When ordered Cs0.5Li0.5Cl (P4/nmm, no. 129) is calculated with HSE, the volume is 28.9 Å³/atom.
We ran r²SCAN on Ag4NbPt (F-43m, no. 216) and found that its volume is 17.1 Å³/atom.
When IrLa (P63/mmc, no. 194) is calculated with MACE-MPA-0 (machine-learned potential), the volume is 25.7 Å³/atom.
When BCuLaN (P4/nmm, no. 129) is calculated with GGA-PBEsol, the volume is 13.2 Å³/atom.
When MgAgCu2 (P4/mmm) is calculated with SCAN, the volume is 14.1 Å³/atom.
When Ba2Sc2O5 (P4/mmm) is calculated with GGA-PBEsol, the volume is 15.3 Å³/atom.
When HKNaP (P3m1, no. 156) is calculated with WC, the volume is 22.4 Å³/atom.
We ran PET-OMat-S (machine-learned potential) on BaSi6Y2 (R-3m, no. 166) and found that its volume is 21.1 Å³/atom.
When ordered MgSe0.5Te0.5 (I-42d, no. 122) is calculated with GGA-PBEsol, the volume is 29.5 Å³/atom.
We ran HSE on FeIr2Rh (I-4m2, no. 119) (at 2 GPa) and found that its volume is 13.6 Å³/atom.
When Au4Nb (I4/m, no. 87) is calculated with HSE, the volume is 17.3 Å³/atom.
When Ni2PdSc3 (P4/mmm, no. 123) is calculated with rev-vdW-DF2, the volume is 16.3 Å³/atom.
We ran vdW-DF3-opt2 on Br2ClI3Rb2Zr (Cm, no. 8) (uniaxial strain ε = +1% along [001]) and found that its volume is 36.9 Å³/atom.
We ran HSE on PdSb2 (Fm-3m, no. 225) and found that its volume is 23.6 Å³/atom. Experimentally, PdSb2 (Pa-3) has a volume of 22.51 Å³/atom (diffraction).
We ran r²SCAN on Lu4N2O3 (C2/m, no. 12) and found that its volume is 14.5 Å³/atom.
We ran DFT-LDA on ordered Sn0.5Ge0.5O (P21, no. 4) and found that its volume is 15.4 Å³/atom.